Q: What does PBE+U give for NiMoO3F2 (space group Cmcm)?
A: The ΔEf is -2.13 eV atom⁻¹.

Task: estimate the LDA result for a 2D sheet of BiSbSe3 (+1.2% in-plane biaxial strain) (remark: doubtful).
Answer: E_vac − E_VBM 5.99 eV

Task: estimate the GGA-PBEsol result for ZnCd3Te4 (space group #215).
Answer: computed VBM–CBM gap 0.75 eV

Task: estimate the PW91 result for LuNbO4 (space group P-4m2) (at 8 GPa).
Answer: hole effective mass mh* harmonically averaged over directions 1.372 m0

Task: estimate the WC result for Cd2SSe (space group #115).
Answer: computed VBM–CBM gap 0.66 eV

Q: What does LDA give for Cu (space group #225)?
A: The V/N is 10.9 A^3/atom.
As measured, Cu (Fm-3m) has a volume of 11.83 Å³/atom (diffraction).

Task: estimate the GGA-PBE result for wurtzite CdO (space group #186) ((11-20) biaxial strain, ε = +1%).
Answer: strain energy 0.896 meV atom⁻¹ and average in-plane stress (tensile positive) 0.866 GPa

Task: estimate the r²SCAN result for rhombohedral AgBiSe2.
Answer: computed VBM–CBM gap 0.45 eV
Measurements on AgBiSe2 (P-3m1) find a band gap of 0.6 eV (at an unstated temperature).

Task: estimate the GGA-PBEsol result for La3ReO8 (space group #63) (under uniaxial strain of +0.5% in the [100] direction).
Answer: computed minimum direct energy gap 1.836 eV

Q: What does GGA-PBEsol give for Sr2MgWO6 (space group #124)?
A: The V/N is 12.5 A^3/atom.

Q: What does r²SCAN give for SnSiO4 (space group #3) (remark: doubtful)?
A: The hole effective mass mh* harmonically averaged over directions is 5.001 m0.

Q: What does LDA give for MoVN2 (space group #123) (under 2.5 GPa)?
A: The density of states within about 0.2 eV of the Fermi energy is 0.730 states/eV per atom.

Q: What does HSE give for cubic Ba2BiTaO6 (+1.6% biaxial strain in (001), no Poisson relaxation)?
A: The computed VBM–CBM gap is 3.82 eV.
Experimentally, Ba2BiTaO6 (R-3) has a band gap of 3.2 eV (film, 40 nm, optical absorption).

Q: What does MS2 give for a 2D sheet of MoTe2 (-1% in-plane biaxial strain)?
A: The E_vac − E_VBM is 4.96 eV.

Task: estimate the GGA-PBEsol result for Ge2SiN4 (space group #9) ((001) biaxial strain, ε = -1.5%).
Answer: V/N 10.6 A^3/atom

Task: estimate the GGA-PBE result for Sc2TaNbN4 (space group #156) (under 10 GPa).
Answer: density of states within about 0.4 eV of the Fermi energy 0.117 states/eV per atom

Task: estimate the rSCAN result for Ge (space group #206).
Answer: density of states within about 0.2 eV of the Fermi energy 0.165 states/eV per atom

Q: What does GGA-PBE give for Cd2AsCl (space group #166)?
A: The density of states within about 0.2 eV of the Fermi energy is 0.208 states/eV per atom and the average Fermi velocity is 5.582 10⁵ m/s.

Q: What does r²SCAN give for Hf6TaC4N3 (space group #160)?
A: The density is 13.30 g/cm3, the mean distance to the closest neighbouring atom is 2.260 angstrom, the cell parameter a is 3.245 angstrom, the c lattice constant is 55.15 angstrom and the mean Ta-site bond distance (CN = 6) is 2.238 angstrom.

Q: What does PET-OMat-S (machine-learned potential) give for Sn2Si3 (space group #166) (lattice parameters set to Ge2Si3 values) (remark: without LO-TO splitting)?
A: The highest Γ-point phonon frequency is 517 1/cm.

Task: estimate the LDA result for Ba3SrNb2O9 (space group #164) ((0001) biaxial strain, ε = -1.5%) (remark: doubtful).
Answer: hole effective mass mh* harmonically averaged over directions 1.633 m0

Task: estimate the GGA-PBE result for a sheet of LiCuBr2 (-0.5% uniaxial strain in its plane, at right angles to a shortest lattice vector).
Answer: strain energy 0.074 meV atom⁻¹ and uniaxial stress (tension positive) -0.080 N/m

Task: estimate the rSCAN result for ZrSi2O6 (space group #21).
Answer: computed minimum direct energy gap 5.792 eV

Q: What does r2SCAN+rVV10 give for B6P5N (space group #8) (+4.5% shear, axes [100] and [010])?
A: The computed minimum direct energy gap is 2.073 eV.

Q: What does PET-MAD-S 1.6 (machine-learned potential) give for In2GaAlSb4 (space group #160)?
A: The single-crystal elastic constant C44 is 20.90 GPa, the Voigt-Reuss-Hill Poisson ratio ν_VRH is 0.282, the empirical-model Hv is 3.476 GPa, the longitudinal wave speed cL in a polycrystal is 3.794 km/s, the aggregate shear-wave velocity VS is 2.091 km/s and the Debye temperature from elastic constants is 218.4 K.

Task: estimate the GGA-PBE result for Nb2SiC (space group P4/mmm) (+2% biaxial strain in the (001) plane).
Answer: density of states within about 0.2 eV of the Fermi energy 0.552 states/eV per atom, average Fermi velocity 5.456 10⁵ m/s, strain energy 15.96 meV atom⁻¹ and average in-plane stress (tensile positive) 8.726 GPa

Task: estimate the vdW-DF-cx result for W2MoO9 (space group #65).
Answer: ΔEf -2.13 eV atom⁻¹

Q: What does GGA-PBEsol give for ZnMn2Se4 (space group #227)?
A: The density of states within about 0.4 eV of the Fermi energy is 0.443 states/eV per atom, the spin polarisation near the Fermi level is 58.32 % and the maximum spin magnetic moment on a single atom is 3.709 μ_B.

Task: estimate the WC result for Ni4GeSi3 (space group #38).
Answer: density of states within about 0.2 eV of the Fermi energy 0.298 states/eV per atom

Task: estimate the HSE result for a sheet of GaBCO (remark: doubtful).
Answer: E_vac − E_VBM 6.89 eV

Task: estimate the GGA-PBE result for GeSi2 (space group #119).
Answer: V/N 21.5 A^3/atom

Task: estimate the PET-OMat-S+D3(BJ) (machine-learned potential) result for willemite-II Si3N4 (space group I-43d) (+3% biaxial strain in the (001) plane, other dimensions held).
Answer: strain energy 29.94 meV atom⁻¹ and average in-plane stress (tensile positive) 15.62 GPa